Within r2SCAN+rVV10, Zr6AuSn in No. 200 is found to have a density of states within about 0.2 eV of the Fermi level of 0.614 states/eV per atom.
Within DFT (r2SCAN), MgCdZn2Te4 in No. 156 is found to have a hole mass (harmonic mean over directions) of 0.321 m_e.
Within PBE0, Ag2Li2TiS4 in I-42m (-1% uniaxial strain along [001]) is found to have a theoretical smallest direct gap of 3.910 eV and a median energy of the optical transitions of 6.705 eV.
Fe5CoRh2 in No. 139 (-2.25% biaxial strain in the (001) plane) was studied in rMS-RPBEl, where its theoretical band gap equals 0.00 eV.
Co3Si in No. 194 (+2% uniaxial strain along [0001]) was studied in DFT (PBEsol), where its density of states within about 0.2 eV of the Fermi level equals 1.137 states/eV per atom, its energy relative to the unstrained cell equals 5.466 meV/atom and its uniaxial stress, positive in tension equals 8.585 GPa.
Mg4Ta2Pd3Ir3 in No. 123 was studied in PET-OMat-S (machine-learned potential), where its elastic constant C44 equals 86.97 GPa, its Poisson's ratio (Hill average) equals 0.339, its longitudinal speed of sound in a polycrystal equals 4.047 km/s, its transverse speed of sound in a polycrystal equals 2.000 km/s and its elastic Debye temperature equals 265.8 K.
FeMn2Te4 in No. 12 was studied in PET-OMat-S (machine-learned potential), where its shear modulus (Hill average) equals 27.44 GPa, its Young's modulus (Hill average) equals 66.09 GPa, its Poisson's ratio (Hill average) equals 0.204, its longitudinal speed of sound in a polycrystal equals 3.261 km/s, its transverse speed of sound in a polycrystal equals 1.988 km/s and its elastic Debye temperature equals 229.5 K.
Within HSE06+D3, POF in P21 (+2.4% uniaxial strain along [001]) is found to have a theoretical smallest direct gap of 5.716 eV and a hole mass (harmonic mean over directions) of 1.259 m_e.
Within SevenNet-0 (machine-learned potential), Pd2Pt2Cu in Cmcm is found to have a formation energy of -0.05 eV per atom.
KHgTe in No. 12 was studied in DFT (PBEsol), where its mean distance from the Te site to its 7 nearest neighbours equals 3.269 Å.
Mg3LiCu2 in No. 123 was studied in WC, where its volume equals 16.6 Å³ per atom.
Within DFT (r2SCAN), CaMo2O5 in No. 59 is found to have a volume of 13.0 Å³ per atom.
Within SCAN, Ti6AlPb in No. 187 (remark: doubtful: the average over energy may be far from the value at the Fermi level itself, and can even change the other way) is found to have a density of states within about 0.2 eV of the Fermi level of 0.829 states/eV per atom.
W2Co3Cu in R-3m was studied in DFT (r2SCAN), where its transverse speed of sound in a polycrystal equals 2.779 km/s and its elastic Debye temperature equals 400.0 K.
Within optB88-vdW, V4Mo3Ir2 in No. 164 (at 8 GPa) is found to have a density of states within about 0.2 eV of the Fermi level of 0.955 states/eV per atom.
Within CHGNet 0.3.0 (machine-learned potential), Pt2CoRu5Al8 in No. 139 (+2% biaxial strain in the (100) plane) is found to have a volume of 13.8 Å³ per atom.
Within MACE-MPA-0 (machine-learned potential), NiAg7 in No. 139 (remark: without LO-TO splitting) is found to have a highest zone-center phonon of 161 cm⁻¹.
V2In in No. 63 was studied in r2SCAN+D3(BJ)-ATM, where its density of states within about 0.2 eV of the Fermi level equals 0.911 states/eV per atom.
Within hybrid DFT (HSE06), In5As4Sb in No. 166 is found to have a theoretical band gap of 0.00 eV.
Within DFT (PBEsol), Hf3In2 in R-3m is found to have a density of states within about 0.2 eV of the Fermi level of 0.974 states/eV per atom.
low cristobalite (silica) (+1.5% shear strain between [001] and [110]) was studied in hybrid DFT (HSE06), where its mean distance to the nearest neighbour equals 1.608 Å, its shortest distance from Si to its first shell of neighbours equals 1.607 Å and its longest distance from Si to its first shell of neighbours equals 1.611 Å.
Within hybrid DFT (HSE06), OsRuRh8 in No. 10 (-1% biaxial strain in the (100) plane) is found to have a theoretical band gap of 0.00 eV.
Within hybrid DFT (HSE06), VRh in P4/mmm (at 9 GPa) is found to have a volume of 12.8 Å³ per atom. In the lab, VRh (P4/mmm) at ambient pressure shows a volume of 13.58 Å³/atom (diffraction).
Zr3O in No. 182 (+3% biaxial strain in the (11-20) plane) was studied in hybrid DFT (HSE06), where its theoretical band gap equals 0.00 eV.
HfTi4W5 in No. 123 was studied in SevenNet-0 (machine-learned potential), where its bulk modulus equals 205 GPa.
Within WC, Zr2AuIn3 in No. 166 is found to have a density of states within about 0.2 eV of the Fermi level of 0.587 states/eV per atom.
CdCrRh2 in No. 123 was studied in WC, where its density of states within about 0.2 eV of the Fermi level equals 0.862 states/eV per atom and its mean Fermi velocity equals 3.974 10⁵ m/s.
Sn2GeTeSe3 in No. 1 (P1 order with 46% unlike pairs) was studied in DFT (r2SCAN), where its formation energy equals -0.25 eV per atom.
Within DFT (PBEsol), Sc2TiC2 in No. 12 (on the lattice of Sc2MnC2) is found to have a reflectance at 589 nm of 41.45 %, a refractive index at 589 nm of 2.725, an extinction coefficient at 589 nm of 2.178, a refractive index at 193 nm of 1.776 and an extinction coefficient at 193 nm of 1.828.
Ca2WInO6 in Fm-3m (at 2 GPa) was studied in LAK (remark: doubtful: the average over energy may be far from the value at the Fermi level itself, and can even change the other way), where its density of states within about 0.2 eV of the Fermi level equals 0.728 states/eV per atom.
Within vdW-DF-C09, W2Ir3Ru3 in P-3m1 (on the lattice of Nb2Ir3Ru3) is found to have a theoretical band gap of 0.00 eV.
Within DFT (PBEsol), Ru6In5Sn in Cmmm is found to have a volume of 16.2 Å³ per atom.